Simulation summary

* triclinic FeHLiO5P (P-1, No. 2), spins ferromagnetic: PBE largest spin moment on one atom 4.107 μB
* orthorhombic CdMnO4 (Imma, No. 74), at 9 GPa: PET-OMat-S (machine-learned potential) volume 12.8 Å³/atom
* rhombohedral ordered In0.5Ga0.5P0.5As0.5 (R3m, No. 160), -1.5% uniaxial strain along [11-20]: PBE energy relative to the unstrained cell 1.690 meV/atom, uniaxial stress, positive in tension -1.414 GPa
* trigonal ordered Ge0.625Si0.375 (P3m1, No. 156), -2.4% uniaxial strain along [11-20]: Tersoff (force field) energy relative to the unstrained cell 5.572 meV/atom, uniaxial stress, positive in tension -3.397 GPa
* PdS2 (Pbca), +2% biaxial strain in the (001) plane: PBE+D3(BJ) volume 17.8 Å³/atom [experimental value: unstrained PdS2 (Pbca): volume = 18.99 Å³/atom (diffraction)]
* Ag2BiSb (P-6m2): SevenNet-0 (machine-learned potential) volume 25.4 Å³/atom
* GaGeSbTe4 (I-4m2): PBE density of states within about 0.2 eV of the Fermi level 0.470 states/eV per atom
* monoclinic ordered Cd0.5Zn0.5S (Cm, No. 8), +0.5% uniaxial strain along [001]: PBEsol volume 21.8 Å³/atom
* rutile WO2 (P42/mnm): PET-OMAD-S (machine-learned potential) volume 11.0 Å³/atom [experimental value: WO2 (P21/c): volume = 11.09 Å³/atom (diffraction)]
* Cs2TlGaBr3F3 (R3m): PET-MAD-S 1.6 (machine-learned potential) (remark: without LO-TO splitting) highest zone-center phonon 272 cm-1
* orthorhombic As4Cd2SbTa (Pmm2, No. 25), on the lattice of Zn2SbTaAs4: MS2 (remark: doubtful) density of states within about 0.2 eV of the Fermi level 0.246 states/eV per atom
* TaNbN (P4/nmm), -0.8% uniaxial strain along [110]: PBE density of states within about 0.2 eV of the Fermi level 0.550 states/eV per atom
* hexagonal N2VW (P63/mmc, No. 194): MACE-MPA-0 (machine-learned potential) volume 9.4 Å³/atom
* cubic CuPt7 (Fm-3m, No. 225), -0.5% uniaxial strain along [110]: PBEsol density of states within about 0.2 eV of the Fermi level 1.195 states/eV per atom, energy relative to the unstrained cell 0.285 meV/atom, uniaxial stress, positive in tension -1.328 GPa
* Li4BiFe3O8 (R-3m): r2SCAN largest spin moment on one atom 4.070 μB
* rhombohedral ordered Cd0.5Zn0.5Se (R-3m, No. 166): PBEsol+D3(BJ) mean Fermi velocity 4.135 10⁵ m/s
* trigonal HfS4Sn (P-3m1, No. 164), on the lattice of HfSnSe4: rev-vdW-DF2 shear modulus (Hill average) 12.99 GPa, Young's modulus (Hill average) 28.69 GPa, elastic constant C11 91.13 GPa, elastic constant C12 12.33 GPa, elastic constant C13 -1.98 GPa
* R8 Ge (R-3), +2% biaxial strain in the (0001) plane: PBE energy relative to the unstrained cell 6.830 meV/atom, mean in-plane stress, positive in tension 2.414 GPa
* tetragonal Au2Mn (I4/mmm, No. 139), at 15 GPa: PBE lattice constant a 3.283 Å, lattice constant c 8.575 Å, density 16.14 g/cm³, mean distance to the nearest neighbour 2.698 Å, shortest distance from Mn to its first shell of neighbours 2.698 Å, longest distance from Mn to its first shell of neighbours 2.912 Å [experimental value: Au2Mn (body-centred tetragonal, I4/mmm) at ambient pressure: a = 3.363 Å (powder, Debye-Scherrer X-ray diffraction), density = 15.33 g/cm³ (powder, Debye-Scherrer X-ray diffraction)]
* rhombohedral Co8Cu2TaTi (R3m, No. 160): PBE magnetic moment 0.51 μB/atom
* HfSe2, ultrathin sheet: PBEsol electron affinity 5.03 eV
* KMnP (P4/nmm), at 8 GPa: PET-OMat-S (machine-learned potential) (remark: not the ground state) volume 17.5 Å³/atom [experimental value: KMnP (P4/nmm) at ambient pressure: volume = 22.77 Å³/atom (diffraction)]
* rhombohedral CdIn2O6Zn2 (R3m, No. 160): PBE formation energy -1.34 eV/atom
* hcp Pd (P63/mmc): PBE (remark: doubtful) mean Fermi velocity 2.192 10⁵ m/s